At the PBEsol level, In3GaN3Sb (R3m) (remark: without LO-TO splitting) shows a maximum zone-center phonon frequency (no LO-TO splitting) of 599 cm⁻¹.

According to PET-OMAD-S (machine-learned potential), SrRh2GeP (I4mm) (remark: without LO-TO splitting) has a maximum zone-center phonon frequency (no LO-TO splitting) of 314 cm⁻¹.

At the PBEsol level, TaRu3Co2 (P-6m2) (remark: without LO-TO splitting) shows a maximum zone-center phonon frequency (no LO-TO splitting) of 294 cm⁻¹.

According to r²SCAN+D3(BJ), Hf2SnS6 (P-3m1) (at 1 gigapascals) (remark: without LO-TO splitting) has a maximum zone-center phonon frequency (no LO-TO splitting) of 368 cm⁻¹.

According to r2SCAN, NaLiSn2F6 (R3) (remark: doubtful; without LO-TO splitting) has a maximum zone-center phonon frequency (no LO-TO splitting) of 463 cm⁻¹.

According to r2SCAN, La2SnSe4 (C2/m) (in the Y2SnSe4 lattice) (remark: without LO-TO splitting) has a maximum zone-center phonon frequency (no LO-TO splitting) of 202 cm⁻¹.

At the PBEsol level, Ge4SnSe3Te2 (R3m) (remark: without LO-TO splitting) shows a maximum zone-center phonon frequency (no LO-TO splitting) of 181 cm⁻¹.

According to PBEsol, InAlN2 (R3m) (-1.6% biaxial strain in the (10-10) plane) (remark: without LO-TO splitting) has a maximum zone-center phonon frequency (no LO-TO splitting) of 742 cm⁻¹.

According to PET-OMat-S (machine-learned potential), Ba4CaTe5 (I4/mmm) (+0.8% biaxial strain in the (110) plane) (remark: without LO-TO splitting) has a maximum zone-center phonon frequency (no LO-TO splitting) of 152 cm⁻¹.

At the LDA level, BiSeBr (P6_3mc) ((0001) in-plane biaxial strain of +1.5%) (remark: without LO-TO splitting) shows a maximum zone-center phonon frequency (no LO-TO splitting) of 188 cm⁻¹. Measurements on BiSeBr (Pnma) find a highest zone-centre phonon of 180 cm⁻¹ (film, Raman).

According to PET-OMat-S (machine-learned potential), ScPd2InGa2 (P-3m1) (remark: without LO-TO splitting) has a maximum zone-center phonon frequency (no LO-TO splitting) of 222 cm⁻¹.

According to SevenNet-l3i5 (machine-learned potential), Tb2B (R-3m) (remark: doubtful: it relaxed to a cell whose proportions differ from the given one's by over 8%; without LO-TO splitting) has a maximum zone-center phonon frequency (no LO-TO splitting) of 358 cm⁻¹.

At the LDA level, B11 TiCu (remark: without LO-TO splitting) shows a maximum zone-center phonon frequency (no LO-TO splitting) of 320 cm⁻¹.

At the PET-OMAD-S (machine-learned potential) level, Sr2Mg2SiGe (P4mm) (-1.5% [110] uniaxial strain) (remark: without LO-TO splitting) shows a maximum zone-center phonon frequency (no LO-TO splitting) of 287 cm⁻¹.

According to PET-OMat-S (machine-learned potential), Ni2Co3Pd (P-6m2) ((11-20) in-plane biaxial strain of -0.5%) (remark: without LO-TO splitting) has a maximum zone-center phonon frequency (no LO-TO splitting) of 288 cm⁻¹.

According to PBEsol, Mg2GeO4 (Imma) (+1% [001] uniaxial strain) (remark: without LO-TO splitting) has a maximum zone-center phonon frequency (no LO-TO splitting) of 770 cm⁻¹. As measured, unstrained Mg2GeO4 (Fd-3m) has a highest zone-centre phonon of 777 cm⁻¹ (powder, Raman).

At the r2SCAN level, W2Co3Al (Cmmm) (under biaxial strain of -3.6% in the (001) plane, other dimensions fixed) (remark: without LO-TO splitting) shows a maximum zone-center phonon frequency (no LO-TO splitting) of 499 cm⁻¹.

At the r2SCAN level, Ca2LaNbO6 (R-3) (remark: without LO-TO splitting) shows a maximum zone-center phonon frequency (no LO-TO splitting) of 743 cm⁻¹.

At the HSE12 level, MoSi2-type Au2Al (I4/mmm) (remark: without LO-TO splitting) shows a maximum zone-center phonon frequency (no LO-TO splitting) of 195 cm⁻¹.

At the PBEsol level, SrCa3Ag6Ge2 (R3m) (remark: doubtful: it relaxed to a cell whose proportions differ from the given one's by over 8%; without LO-TO splitting) shows a maximum zone-center phonon frequency (no LO-TO splitting) of 196 cm⁻¹.

At the PBEsol level, CdZn3Se2Te2 (Cm) ((001) in-plane biaxial strain of +2.4%) (remark: without LO-TO splitting) shows a maximum zone-center phonon frequency (no LO-TO splitting) of 201 cm⁻¹.

According to LDA, BiTeH (P-1) (remark: without LO-TO splitting) has a maximum zone-center phonon frequency (no LO-TO splitting) of 3971 cm⁻¹.

According to LDA, Ga4PAsSb2 (P-4m2) (remark: without LO-TO splitting) has a maximum zone-center phonon frequency (no LO-TO splitting) of 331 cm⁻¹.

According to HSE06, CaInVF6 (P312) (-2.25% [0001] uniaxial strain, lateral dimensions fixed) (remark: without LO-TO splitting) has a maximum zone-center phonon frequency (no LO-TO splitting) of 507 cm⁻¹.